First-principles data

DFT-PBEsol run on C, point defect F_C in a sheet, sublattice concentration 1/32 finished: theoretical largest eigenvalue gap in the neighborhood of the Fermi level = 0.258 eV, theoretical energy of the lowest unoccupied state relative to the highest occupied state = 0.000 eV
DFT (LDA) run on AuScSSe (space group P3m1, No. 156), nanosheet, 1-layer (remark: doubtful) finished: electron affinity χ = 5.17 eV
PET-OMat-S (machine-learned potential) run on hafnium zirconium nitride (HfZrN2) (space group P-6m2, No. 187), (11-20) face, 4.7 Å thick film finished: surface energy per unit area = 2.00 J/m2
DFT-PBE run on CoAgIr intermetallic (space group Imm2, No. 44), (100) face, 4.0 Å thick film finished: work function = 3.84 eV
DFT-PBEsol run on potassium iron arsenide (KFe2As2) (space group I4/mmm, No. 139) finished: net magnetic moment μ = 0.30 Bohr magnetons per atom
DFT-PBEsol run on GaAlNP (space group Pmc21) (remark: doubtful) finished: average ε∞ = 8.427, directionally averaged long-wavelength refractive index = 2.903
PBE+D3(BJ) run on TiPtSe4 (space group P-3m1), neutral Se vacancy (site 2 of 4), 36-atom cell, from the pure elements finished: formation enthalpy = 1.80 eV
DFT-PBE run on hcp Fe(10-11) surface, 7.5 Å thick film (remark: doubtful) finished: surface energy per unit area = 3.30 J/m2 [experimental value: Fe (phase not stated): mean surface energy = 2 J/m² (high temperature, creep of wires)]
PBE0@PBE run on In2SeS (space group R3m), sheet, 1 layer finished: theoretical energy band gap = 3.15 eV
DFT-PBEsol run on Sc2ZnSnO6 (space group R3), N substituting for O (site 2 of 2), 8.33% N finished: net μ_spin per cell = 1 μB
r2SCAN+D3(BJ) run on InGa2AlP4 (space group Cm), neutral Ga vacancy (site 1 of 2), 32-atom cell finished: theoretical largest eigenvalue gap in the neighborhood of the Fermi level = 0.604 eV, theoretical energy of the lowest unoccupied state relative to the highest occupied state = 0.000 eV
DFT-PBEsol run on GeSiCSn(11-20) surface (space group R3m, No. 160), 7.4 Å thick film finished: electron affinity χ = 4.42 eV
DFT-r2SCAN run on Ga2TeSe, sheet (remark: doubtful) finished: ionisation energy = 5.68 eV
GFN1-xTB (tight binding) run on NbSi5C6 (space group P3m1), B substituting for C (site 3 of 6), 4.17% B finished: D(E) averaged from about 0.4 eV below to about 0.4 eV above EF = 0.287 states/eV per atom
DFT (LDA) run on potassium sodium fluoride (KNaF2) (space group R-3m, No. 166) finished: theoretical minimum direct band gap = 5.841 eV
CHGNet 0.3.0 (machine-learned potential) run on FeCoMnNi intermetallic (space group P4mm, No. 99), (110) face, 4.1 Å thick film finished: surface energy per unit area = 1.25 J/m2
DFT (LDA) run on rhombohedral AgSbTe2, point defect Ag_Sb^0, 28-atom supercell finished: D(E) averaged from about 0.4 eV below to about 0.4 eV above EF = 0.328 states/eV per atom
DFT-PBE run on InAlNSb (space group R3m), neutral N vacancy, 28-atom cell finished: D(E) averaged from about 0.4 eV below to about 0.4 eV above EF = 0.244 states/eV per atom
DFT-r2SCAN run on GaAl5Sb5As (space group Pmm2, No. 25) finished: mean interatomic distance between antimony and its 4 nearest neighbouring atoms = 2.664 Å
DFT-PBEsol run on Sn3SiGe4 (space group P-43m, No. 215) finished: ΔEf = 0.05 eV per atom
r2SCAN+rVV10 run on titanium tungsten carbide (TiWC2) (space group R-3m, No. 166), (11-20) face, 6.0 Å thick film finished: work function = 4.25 eV
DFT (LDA) run on ZrGeSi2N4O2 (space group P1, No. 1) finished: crystallographic density Dx = 3.817 g/cc, average distance from each atom to its closest neighbor = 1.725 Å, lattice parameter a = 5.116 Å, unit-cell parameter b = 5.475 Å, lattice parameter c = 5.478 Å, mean interatomic distance between germanium and its 4 nearest neighbouring atoms = 1.807 Å
DFT-PBEsol run on lead tin oxide (PbSn3O4), nanosheet (remark: doubtful) finished: electron affinity χ = 2.04 eV
DFT-PBE run on β-AlF3, point defect V_F^0 (site 2 of 4), 24-atom supercell finished: net μ_spin per cell = 1 μB, largest atomic spin magnetic moment = 0.097 μB
rev-vdW-DF2 run on CdCl2-type NiCl2 finished: average volume per atom = 19.4 A^3/atom [experimental value: volume = 20.31 Å³/atom (diffraction)]
rSCAN run on NaH (space group Fm-3m), (001) surface, 7.2 Å film finished: ionisation energy = 4.44 eV
DFT (LDA) run on MgBi2TiO6 (space group R3), neutral Bi vacancy (site 1 of 2), 30-atom cell finished: average outward relaxation of the first-neighbor shell around the defect = 0.137 Å, maximum host-atom displacement Δr_max = 0.293 Å
r2SCAN+D3(BJ) run on Mg2Zn2SeTe3 (space group Pm, No. 6) (remark: doubtful: it includes the strain energy of another functional's geometry) finished: ΔEf = -0.81 eV per atom
MACE-MPA-0 (machine-learned potential) run on α-cristobalite-like CO2 (space group P41212), (001) surface, 4.2 Å film finished: surface energy per unit area = -0.64 J/m2
DFT (LDA) run on indium aluminum gallium nitride (In3AlGa2N6) (space group P31m, No. 157) (remark: doubtful) finished: ε(0) = 11.9
SevenNet-0 (machine-learned potential) run on indium gallium oxide (InGa3O6) (space group Cm, No. 8) finished: ΔEf = -1.80 eV per atom
DFT-PBE run on Cu2InAlO4 (space group P-3m1), (11-20) surface, 4.7 Å film finished: surface energy per unit area = 0.85 J/m2